- ordered Cs0.5RbNa1.5P (space group R-3m, no. 166): DFT-HSE06 calculated Eg (direct) 0.892 eV
- Pt7Ag (space group Fm-3m, no. 225), using the Pt7Ni cell parameters: WC (remark: doubtful) DOS near EF (about ±0.2 eV) 1.274 states/eV per atom
- Ag2ZnPbSe4 (space group I-4, no. 82): SevenNet-0 (machine-learned potential) Hill shear modulus 7.16 GPa, E_VRH 20.40 GPa, elastic tensor component C11 57.70 GPa, elastic tensor component C12 45.39 GPa, elastic tensor component C13 42.91 GPa, elastic tensor component C33 43.80 GPa
- SrCaAuBi (space group F-43m, no. 216): DFT (LDA) volume 27.0 Å³ per atom
- Hf2ZnC (space group P6_3/mmc, no. 194): PET-OMat-S (machine-learned potential) lowest optical phonon frequency at Γ (imaginary shown as negative) 35.01 cm^-1
- In2Ga3P3Te3 (space group Pmm2, no. 25): DFT (LDA) volume 25.7 Å³ per atom
- LiHfPtGa (space group F-43m, no. 216): PET-OMAD-S (machine-learned potential) volume 15.3 Å³ per atom
- CsPbSb (space group P6_3mc, no. 186): MGGAC hole conductivity effective mass (directional harmonic mean) 0.428 m0
- Nb2WMo (space group Pmmm): WC DOS near EF (about ±0.2 eV) 0.646 states/eV per atom, mean carrier speed at the Fermi energy 7.059 10⁵ m/s
- Sn4Cd2SeTe5 (space group P3m1), on the lattice of Sn4Ge2SeTe5: DFT-PBEsol DOS near EF (about ±0.4 eV) 0.237 states/eV per atom
- NiAs-type aluminum arsenide: WC volume 18.1 Å³ per atom; vs observed: AlAs (F-43m): volume = 22.67 Å³/atom (diffraction)
- YPt (space group Cmcm, no. 63): DFT-HSE06 calculated energy gap 0.00 eV